{"compound": "Nb3B2", "space_group": "P4/mbm", "system": "P substituting for B, 1 in 12", "method": "revTPSS", "remark": "doubtful: it includes the strain energy of another functional's geometry", "ΔE_sub [eV]": -0.54}
{"compound": "SrHf₅", "space_group": "P2/m", "method": "r²SCAN", "formation enthalpy [eV atom⁻¹]": 0.40}
{"compound": "BaTeO₄", "space_group": "I4₁/a", "method": "GGA-PBEsol", "conduction-band effective mass [m0]": 0.49}
{"compound": "antifluorite Mg2Sn", "space_group": "Fm-3m", "method": "PET-OMat-S (machine-learned potential)", "V/N [Å^3/atom]": 26.3, "experimental value": "volume 25.73 Å³/atom (diffraction)"}